Calculated properties

| formula | space group | case | method | remark | result | lab value |
|---|---|---|---|---|---|---|
| Ge3Si3N8 | #6 | v_Si^0 (site 2 of 3), relative to the pure elements, supercell of 28 atoms | PBEsol | - | formation energy 11.75 eV | - |
| hexagonal La2O3(0001) surface | #164 | 6.0 Å thick layer | PBEsol | - | mean distance to the nearest neighbour 2.406 Å; distance between the film's outermost nuclei 4.154 Å; shortest distance between two atoms 2.333 Å | - |
| GeBi2Sb2Te7 | #156 | Ti_Sb (site 2 of 2), 1/6 substitution | rSCAN | - | net spin moment of the cell 1 μB; largest spin moment on one atom 0.956 μB | - |
| Ba3AlAs3 | Cmce | neutral Cu interstitial, 28-atom cell, from the pure elements | PBEsol | - | formation energy 1.00 eV | - |
| Si2GeO6 | #5 | v_O^0 (site 3 of 3), 54-atom supercell | PBE | - | mean outward shift of the defect site's first shell of neighbours -0.318 Å; largest shift of a host atom 0.553 Å | - |
| PbSi7 | R3m | - | PET-OMAD-S (machine-learned potential) | - | volume 22.0 Å³ per atom | - |
| CuNiCo | #156 | - | PBEsol | - | net magnetic moment 0.69 μB per atom | - |
| Y2Sc2InN5 | C2/m | (100) surface, 4.7 Å film | LDA | - | work function 3.50 eV | - |
| Sn3C2Ge | #156 | - | PBEsol | - | formation energy 0.73 eV per atom | - |
| WSiC2 | #160 | - | revTPSS | - | density of states within about 0.4 eV of the Fermi level 0.399 states/eV per atom | - |
| silver subfluoride (Ag2F) | #164 | (11-20) face, 5.9 Å thick layer | PBE | - | density of states within about 0.2 eV of the Fermi level 0.132 states/eV per atom | - |
| WS2 | - | Br_S in a sheet, 1/24 substitution | PBEsol | - | lattice constant a 3.148 Å; height between the outermost atoms 3.466 Å; mean distance from the doped site to its 3 nearest neighbours 2.647 Å; change in area per atom 0.155 % | - |
| hcp Ag | #194 | - | PBEsol | - | lattice constant a 2.849 Å; lattice constant c 4.736 Å; density 10.76 g/cm³; mean distance to the nearest neighbour 2.849 Å; shortest distance between two atoms 2.849 Å | a = 2.93, c = 4.79 Å (diffraction); Ag (Fm-3m): density 10.51 g/cm³ (99.9% Ag) |
| WTi3CN(010) surface | #44 | 4.3 Å thick layer | PBE | - | density of states within about 0.2 eV of the Fermi level 0.770 states/eV per atom | - |
| TiNbO4 | I-4m2 | (100) surface, 5.9 Å film | PBEsol | - | work function 3.95 eV | - |
| Mo2SSeTe2 | P3m1 | neutral S-on-Se antisite (site 1 of 2), 36-atom cell | rev-vdW-DF2 | - | mean outward shift of the defect site's first shell of neighbours -0.041 Å; largest shift of a host atom 0.041 Å | - |
| AlBAs2 | R3m | (11-20) surface, 5.5 Å film | PET-OMAD-S (machine-learned potential) | - | surface energy 0.60 J/m² | - |
| Zn2TiTa3Si2 | #42 | - | PBEsol | doubtful: the cell and its end members may not have kept one structure | energy of mixing from Ti2ZnSi and Ta2ZnSi in the Pmmm structure -16.79 meV/atom | - |
| MoWVSi6 | #42 | - | PET-MAD-S 1.6 (machine-learned potential) | - | formation energy -0.40 eV per atom | - |
| SnPbCs2I6 | #123 | - | r2SCAN | - | calculated band gap 0.71 eV | CsPb0.5Sn0.5I3 (alloy, Pnma): band gap 1.34 eV (film, optical absorption) |
| In4Se3S | Pmn21 | - | PET-MAD-S 1.6+D3(BJ) (machine-learned potential) | - | volume 28.6 Å³ per atom | - |
| TiRbCsF6(11-20) surface | #156 | 12.1 Å thick layer | PBEsol | - | mean distance to the nearest neighbour 2.088 Å; distance between the film's outermost nuclei 11.48 Å; shortest distance between two atoms 1.818 Å | - |
| WP | #187 | S_P, with 25% sulfur | WC | - | density of states within about 0.4 eV of the Fermi level 0.398 states/eV per atom | - |
| GaAlAsBi | #160 | Ga_As^0, relative to the pure elements, supercell of 28 atoms | PBE+D3 | doubtful: it includes the strain energy of another functional's geometry | formation energy 1.08 eV | - |
| CdZnSnGeO6 | R3 | - | PBE0@PBE | - | calculated widest gap near the Fermi level 3.758 eV; calculated gap between filled and empty levels 3.758 eV | - |
| AlInNSb | #160 | Se_N, with 25% selenium | LDA | - | density of states within about 0.4 eV of the Fermi level 0.213 states/eV per atom | - |
| Al2AsSb | P3m1 | Zn substituting for Al (site 1 of 6), 4.17% Zn | r2SCAN | - | lattice constant a 4.164 Å; lattice constant c 20.78 Å; mean distance from the doped site to its 4 nearest neighbours 2.504 Å; change in volume per atom -0.320 % | - |
| SnMg2GeO4 | #6 | - | SevenNet-l3i5 (machine-learned potential) | - | formation energy -1.76 eV per atom | - |
| NaBiSO | I41md | - | mBJ | - | mean electron effective mass 0.46 electron masses | - |
| WMoGeSi3 | P4mm | (110) surface, 9.1 Å film | PBEsol | - | density of states within about 0.2 eV of the Fermi level 0.498 states/eV per atom | - |
| ZnPS3 | #12 | isolated sheet, number of layers: 1 | BLYP+D3 | - | mean electron effective mass 0.28 electron masses | - |
| HfTaTe4 | P2/m | sheet, 1 layer | rev-vdW-DF2 | - | formation energy -0.44 eV per atom | - |